In3GaN2As2 in R3m, #160 by vdW-DF-C09 -> mean atomic volume 21 Å³ per atom
β-diplatinum silicide by PBEsol -> mean atomic volume 14 Å³ per atom [experiment: Pt2Si (I4/mmm): volume = 15.49 Å³/atom (diffraction)]
Fe2Co3Ni3 in Fmmm, #69 by PBEsol -> mean atomic volume 11 Å³ per atom
C in Fd-3m by r²SCAN+D3(BJ) -> mean atomic volume 6 Å³ per atom [experiment: volume = 5.67 Å³/atom (323 K, diffraction)]
barium monosilicide in Cmcm, #63 by PBEsol -> mean atomic volume 30 Å³ per atom [experiment: volume = 30.97 Å³/atom (diffraction)]
Ga6AsN5 in P31m, #157, (0001) in-plane biaxial strain of +0.8% by PBE -> mean atomic volume 13 Å³ per atom
BaMg2FeCu8 in P6_3/mmc, #194 by PBE -> mean atomic volume 16 Å³ per atom
Cd4SSeTe2 in Pm, #6, (001) in-plane biaxial strain of +1.2% by Stillinger-Weber (force field) -> mean atomic volume 30 Å³ per atom
CoCu2 in I4/mmm, #139 by LDA -> mean atomic volume 11 Å³ per atom
WMoC2 in Pmm2, -0.8% uniaxial strain along [010] by PBEsol -> mean atomic volume 10 Å³ per atom
ScSi2TaO8 in I-4m2, #119 by PBEsol -> mean atomic volume 10 Å³ per atom
3C-aluminum nitride, (111) in-plane biaxial strain of -2% by vdW-DF-C09 -> mean atomic volume 10 Å³ per atom [experiment: unstrained AlN (P63mc): volume = 10.43 Å³/atom (diffraction)]
VNbCN in P-6m2, #187 by PET-OMAD-S (machine-learned potential) -> mean atomic volume 11 Å³ per atom
Ti2SnO6 in C222, #21 by rigid-ion Morse (force field) -> mean atomic volume 21 Å³ per atom
BaNi2As2 in C2/m, #12 by PET-OMat-S (machine-learned potential) -> mean atomic volume 20 Å³ per atom
CoNi3Si8 in C2/m, #12, under uniaxial strain of -1% in the [010] direction by PET-OMat-S (machine-learned potential) -> mean atomic volume 13 Å³ per atom